According to PBE, monoclinic In$_3$Ag$_3$Li$_2$ (space group Cm, monoclinic) ((001) plane strained biaxially by -1.5%) has a mean atomic volume of 18.9 A^3/atom.
According to r2SCAN+rVV10, trigonal ordered Hf$_{0.2}$Ti$_{0.8}$Se$_2$ (space group P-3m1, trigonal) (3 GPa) has a density of states N(E) averaged over approximately E$_F$ ± 0.4 eV of 0.236 states/eV per atom.
According to MEAM (force field), hexagonal Fe$_3$Mn (space group P-6m2, hexagonal) has a mean atomic volume of 11.9 A^3/atom.
According to PBE, BaAl4 (space group I4/mmm) has a ρ × λ parallel to the c axis of 62.07 10⁻¹⁶ Ω m².
According to r2SCAN, CaF2-type CoSi$_2$ (4 GPa) has a mean atomic volume of 12.3 A^3/atom. Experiment gives CoSi2 (Fm-3m) at ambient pressure a volume of 12.87 Å³/atom (diffraction).
According to PBE, monoclinic Pt$_3$NiGeSi$_3$ (space group Pm, monoclinic) ((010) in-plane biaxial strain of -3.6%, no out-of-plane cell relaxation) has a density of states N(E) averaged over approximately E$_F$ ± 0.2 eV of 0.268 states/eV per atom, an E$_{strained}$ − E$_{unstrained}$ of 49.76 meV per atom and an average in-plane stress (tensile positive) of -16.17 GPa.
According to PBE, a two-dimensional structure of HfS$_2$ has a CBM depth below vacuum of 5.09 eV.
At the PBE+U level, orthorhombic MnAgRbO$_3$ (space group Pna2$_1$, orthorhombic) shows a magnetization M of 0.50 Bohr magnetons per atom.
At the PBE level, B2 RhFe (space group Pm-3m, cubic) shows a density of states N(E) averaged over approximately E$_F$ ± 0.2 eV of 0.947 states/eV per atom, a mean Fermi velocity ⟨v$_F$⟩ of 3.127 10⁵ m/s, a spin polarisation of the electronic states near the Fermi level of -79.51 % and a largest local magnetic moment (spin contribution) of 3.213 Bohr magnetons. Measurements on it find an ordered moment of 3.2 μB (CsCl type, for Fe, ferromagnetic phase, above transition, neutron diffraction).
According to GFN1-xTB (tight binding), rhombohedral SnSi$_6$Ge$_7$ (space group R3, rhombohedral) ((0001) plane strained biaxially by -0.8%) has an electron band mass of 0.32 m_0.
According to PBE+D3(BJ), t-Te ((0001) plane strained biaxially by +1.5%) has a mean atomic volume of 32.3 A^3/atom. When unstrained Te (P3121) is measured, the volume is 34.00 Å³/atom (diffraction).
According to PBE, Ga7N3As3Sb (space group R3m) has a mean atomic volume of 19.2 A^3/atom.
At the r2SCAN level, tetragonal ScSi$_2$NbO$_8$ (space group I-4m2, tetragonal) shows a formation enthalpy of -3.19 eV atom⁻¹.
According to PBEsol, cubic ordered Ba$_{0.5}$Ca$_{0.5}$TiO$_3$ (space group Fm-3m, cubic) (remark: without LO-TO splitting) has a highest-frequency Γ mode without LO–TO splitting of 811 cm-1.
At the PBE level, orthorhombic ordered Hf$_{0.5}$Zr$_{0.25}$Ti$_{0.25}$O$_2$ (space group Amm2, orthorhombic) shows a mean atomic volume of 11.1 A^3/atom.
According to PBE+D3(BJ), ZrS2 (space group P-3m1) has a calculated VBM–CBM gap of 0.63 eV. In the lab, ZrS2 (P-3m1) shows a band gap of 1.7 eV.
At the PET-OMat-S (machine-learned potential) level, Zr3Ti3Hg2 (space group R32) shows a K$_0$ of 109 GPa.
At the HSE06@PBE level, a sheet of CdSn3O4 (+2% uniaxial strain in its plane, at right angles to a shortest lattice vector, other dimensions held) (remark: doubtful) shows a CBM depth below vacuum of 2.46 eV.
At the PBEsol level, cubic NiSi (space group P2$_1$3, cubic) (lattice parameters set to RuSi values) shows an average nearest-neighbor distance of 2.397 Å and a ⟨d⟩ from the Ni site to its 13 NNs of 2.683 Å.
According to HSE06@PBE, orthorhombic ordered Ga$_{0.75}$Al$_{0.25}$N (space group Amm2, orthorhombic) (+2% [010] uniaxial strain, lateral dimensions fixed) has a calculated VBM–CBM gap of 3.32 eV. Experiment gives Ga0.75Al0.25N (alloy) an optical gap of 4.2 eV (film, nanostructure, 10 K, approximate absorption edge, waveguide layer in GaN quantum dot heterostructure, photoluminescence excitation).
At the LDA level, cubic ZnLi (space group Pm-3m, cubic) shows a formation enthalpy of -0.15 eV atom⁻¹.
At the PBEsol level, rhombohedral ordered Mg$_{0.5}$Cd$_{0.5}$GeO$_3$ (space group R3, rhombohedral) (6 GPa) shows a cell length a of 5.019 Å, a lattice parameter c of 14.03 Å, a mass per unit volume of 6.151 g/cm^3, an average nearest-neighbor distance of 1.915 Å and a ⟨d⟩ from the Cd site to its 3 NNs of 2.142 Å.
According to PBE, orthorhombic Al$_7$PAs$_6$ (space group Imm2, orthorhombic) ((001) plane strained biaxially by +1%) has an E$_{strained}$ − E$_{unstrained}$ of 1.503 meV per atom and an average in-plane stress (tensile positive) of 1.060 GPa.
At the PBE level, monoclinic ordered Si$_{0.5}$Ge$_{0.5}$ (space group P2/c, monoclinic) shows a calculated VBM–CBM gap of 0.00 eV. In experiments on Si0.5Ge0.5 (alloy, amorphous), the optical gap is 1.43 eV (film, hydrogenated a-Si,Ge:H, about 50 at.% Ge, magnetron sputtered, Tauc plot).
According to HSE06@PBE, double perovskite BiYBa$_2$O$_6$ (lattice parameters set to Ba$_2$YNbO$_6$ values) has a calculated VBM–CBM gap of 4.14 eV.
At the PBE level, rhombohedral ordered ZnS$_{0.8}$Se$_{0.2}$ (space group R3m, rhombohedral) (-0.75% uniaxial deformation along [11-20]) shows a calculated VBM–CBM gap of 1.44 eV.
According to PBEsol, trigonal ordered Ga$_{0.5}$Al$_{0.5}$As$_{0.5}$Sb$_{0.5}$ (space group P3m1, trigonal) ((0001) in-plane biaxial strain of +2%, no out-of-plane cell relaxation) (remark: without LO-TO splitting) has a highest-frequency Γ mode without LO–TO splitting of 304 cm-1.
According to PBEsol, cubic NbSrKPO$_6$ (space group F-43m, cubic) has a formation enthalpy of -2.38 eV atom⁻¹.
At the LDA level, trigonal InBPAs (space group P3m1, trigonal) ((10-10) plane strained biaxially by +0.8%) shows a density of states N(E) averaged over approximately E$_F$ ± 0.2 eV of 0.094 states/eV per atom, an E$_{strained}$ − E$_{unstrained}$ of 1.336 meV per atom and an average in-plane stress (tensile positive) of 1.611 GPa.
According to PBEsol, tetragonal PbZrBa$_2$O$_6$ (space group P4/mmm, tetragonal) (+2% [001] uniaxial strain, lateral dimensions fixed) (remark: doubtful) has an orientationally averaged effective hole mass (harmonic average) of 1.526 m_0 and an E$_{strained}$ − E$_{unstrained}$ of 4.778 meV per atom.
According to EAM (force field), monoclinic ZrCu (space group Cm, monoclinic) ((100) in-plane biaxial strain of +2.4%, no out-of-plane cell relaxation) (remark: doubtful: it relaxed to a cell whose proportions differ from the given one's by over 8%) has an E$_{strained}$ − E$_{unstrained}$ of 16.13 meV per atom and an average in-plane stress (tensile positive) of 5.847 GPa.
According to PBE, h-WO$_3$ (space group P6/mmm, hexagonal) (strained +1.5% in shear between [11-20] and [1-100]) has a calculated VBM–CBM gap of 0.61 eV. Measurements on WO3 (P6/mmm) find a band gap of 2.81 eV (nanostructure, UV-vis diffuse reflectance).